Q: What does PET-MAD-S 1.6 (machine-learned potential) give for ordered Ta$_{0.8}$Nb$_{0.2}$C [R$\bar{3}$m, no. 166]?
A: The volume is 11.1 Å³ per atom.

Q: What does GGA-PBE give for NbFeSr$_2$O$_6$ [P4/mmm, no. 123]?
A: The volume is 12.8 Å³ per atom.

Task: estimate the GGA-PBE result for ZrW2TiSi4 [Pmm2] (at 16 GPa).
Answer: volume 14.5 Å³ per atom

Q: What does MACE-MPA-0 (machine-learned potential) give for NbLuO$_4$ [P$\bar{4}$m2, no. 115]?
A: The volume is 11.3 Å³ per atom.

Q: What does MACE-MPA-0+D3(BJ) (machine-learned potential) give for Bi3Sb5 [R3m] (-1.5% biaxial strain in the (0001) plane)?
A: The volume is 31.6 Å³ per atom.

Task: estimate the LDA result for face-centered cubic Nb.
Answer: volume 17.7 Å³ per atom
Experiment gives Nb (Im-3m) a volume of 18.07 Å³/atom (diffraction).

Task: estimate the LDA result for 2H-WTe$_2$ [P6$_3$/mmc, no. 194].
Answer: volume 23.9 Å³ per atom

Task: estimate the MACE-MPA-0 (machine-learned potential) result for Ni4As3Bi [Pmm2].
Answer: volume 15.8 Å³ per atom

Task: estimate the GGA-PBEsol result for NbBiSr$_2$O$_6$ [P4/mmm, no. 123].
Answer: volume 15.4 Å³ per atom

Q: What does GGA-PBEsol give for stannite SnHgCu$_2$Se$_4$ [I$\bar{4}$2m, no. 121] (+4.5% [001] uniaxial strain)?
A: The volume is 24.4 Å³ per atom.
In the lab, unstrained SnHgCu2Se4 (I-42m) shows a volume of 24.25 Å³/atom (diffraction).

Task: estimate the GGA-PBE result for Ni$_4$CaS$_8$ [R$\bar{3}$m, no. 166] (remark: not the ground state).
Answer: volume 20.2 Å³ per atom

Task: estimate the SevenNet-0 (machine-learned potential) result for ordered Cs$_{0.5}$Rb$_{1.5}$HBr [I4/mmm, no. 139].
Answer: volume 41.6 Å³ per atom

Task: estimate the PBE+D3(BJ) result for Sn$_3$TiS$_7$Se [P3m1, no. 156] (-0.8% [1$\bar{1}$00] uniaxial strain).
Answer: volume 22.0 Å³ per atom

Task: estimate the SevenNet-l3i5 (machine-learned potential) result for ReW$_3$O$_{12}$ [P4/mmm, no. 123].
Answer: volume 14.2 Å³ per atom

Q: What does LDA give for Sb [Pm$\bar{3}$m, no. 221]?
A: The volume is 28.1 Å³ per atom.
When Sb (Pm-3m) is measured, the volume is 31.55 Å³/atom (diffraction).

Q: What does GGA-PBEsol give for CoFeSi$_4$ [R$\bar{3}$m, no. 166] (+2.4% [1$\bar{1}$00] uniaxial strain)?
A: The volume is 12.8 Å³ per atom.

Q: What does MACE-MPA-0 (machine-learned potential) give for GaFe$_2$ [Cmmm, no. 65] (6 GPa)?
A: The volume is 12.5 Å³ per atom.

Task: estimate the PET-OMat-S (machine-learned potential) result for Co [Fm-3m].
Answer: volume 10.9 Å³ per atom
Experiment gives it a volume of 11.17 Å³/atom (diffraction).

Q: What does GGA-PBEsol give for sinoite (Si$_2$N$_2$O) (+3.6% biaxial strain parallel to (010))?
A: The volume is 12.6 Å³ per atom.
In the lab, unstrained Si2N2O (Cmc21) shows a volume of 11.76 Å³/atom (diffraction).

Q: What does PET-OMAD-S (machine-learned potential) give for YSc$_2$N$_3$ [P$\bar{3}$m1, no. 164]?
A: The volume is 12.2 Å³ per atom.

Task: estimate the GGA-PBE result for Y2GaAlN4 [P3m1].
Answer: volume 14.8 Å³ per atom

Task: estimate the SevenNet-l3i5 (machine-learned potential) result for Li2Si2O5 [Ccc2].
Answer: volume 11.8 Å³ per atom
Measurements on it find a volume of 11.23 Å³/atom (293 K, diffraction).

Task: estimate the PET-MAD-S 1.6+D3(BJ) (machine-learned potential) result for SnCs$_2$Br$_3$I$_3$ [Fmm2, no. 42] (-1.2% biaxial strain parallel to (100)).
Answer: volume 38.9 Å³ per atom

Q: What does GGA-PBEsol give for Ga$_4$FeMnO$_8$ [F$\bar{4}$3m, no. 216] (-1.2% [110] uniaxial strain) (remark: not the ground state)?
A: The volume is 10.6 Å³ per atom.